Simulation summary

1. Cd5Cl6MgP2 in P-3m1: r²SCAN r2SCAN gap without the coupling 2.72 eV
2. Co2NiTi5Zr2 in P4/mbm: r²SCAN volume 16 Å³ per atom
3. AgAlCuMg3Y3 in P-6: r²SCAN mean Bader basin volume (Y) 18.6 Å³, mean Bader basin volume (Mg) 9.3 Å³, mean Bader basin volume (Cu) 41.3 Å³, mean Bader basin volume (Ag) 39.3 Å³, mean Bader basin volume (Al) 41.6 Å³
4. B2 HfPt in Pm-3m: r²SCAN volume 18 Å³ per atom [experimental value: volume 16.85 Å³/atom (diffraction)]
5. LaY2In in P4/mmm: r²SCAN net magnetic moment 0.0 μB per atom
6. CoNiSn4 in P4/mmm: r²SCAN formation energy -0.1 eV per atom
7. CaGeSn in Cmcm: r²SCAN absorption of a small sphere in water (400 to 700 nm) 21 μm²/μm³, absorption of a small sphere in water (700 to 1350 nm) 5.3 μm²/μm³
8. AlGaSe5Sr2 in Cmc2_1: r²SCAN+rVV10 mean Bader charge (Sr) 1.51 e, mean Bader charge (Ga) 1.07 e, mean Bader charge (Al) 2.17 e, mean Bader charge (Se) -1.25 e
9. B3NbNi in Cmcm: r²SCAN formation energy -0.5 eV per atom
10. Sb2Te2O7 in C2/m: HSE06 theoretical least direct gap 3.49 eV, theoretical band gap with spin-orbit coupling 3.41 eV, theoretical least direct gap with spin-orbit coupling 3.43 eV
11. Pt2Sc3Zn in P-3m1: r²SCAN states at the Fermi level per eV per atom of its element (Sc 3d) 0.64, states at the Fermi level per eV per atom of its element (Pt 5d) 0.22, states at the Fermi level per eV per atom of its element (Zn 3d) 0.009
12. Al4GaPd in I4_1/amd: r²SCAN mean Bader charge (Pd) -3.82 e, mean Bader charge (Ga) -2.56 e, mean Bader charge (Al) 1.59 e
13. PtSn4Sr2Zn3 in P-4m2: r²SCAN mean interband ε2 from 800 to 2500 nm 32
14. AgBr4NaSn in Imma: r²SCAN+rVV10 electron density of states mass 1.1 m_e, effective density of conduction states at 300 K 3e+19 per cm³, distance to the next conduction band 0.13 eV, hole mass 2.1 m_e, hole density of states mass 5.2 m_e, effective density of valence states at 300 K 2.9e+20 per cm³
15. C10H18CaO5 in P-1: r²SCAN+SOC valence spin splitting 0.00 meV, valence spin splitting coefficient α 0.00 eV Å, conduction spin splitting 0.00 meV, conduction spin splitting coefficient α 0.00 eV Å
16. AgCl8KPu2 in P2/m: r²SCAN+U field gradient Vzz (K) -1.31 ×10²¹ V/m², field gradient's asymmetry (K) 0.79, quadrupole coupling size (K) 1.90 MHz, highest NQR line (K) 1.05 MHz, field gradient Vzz (Ag) 7.10 ×10²¹ V/m², field gradient's asymmetry (Ag) 0.17